Calculated properties

With PBEsol, we obtain for HgTe (P3_221, #154) (strained +1.2% in shear between [11-20] and [0001]) (remark: without LO-TO splitting) a highest zone-center phonon frequency of 166 cm-1. When HgTe (zinc blende, F-43m) is measured, the highest zone-centre phonon is 116 cm⁻¹ (film, 1.5 K, resonant Raman scattering).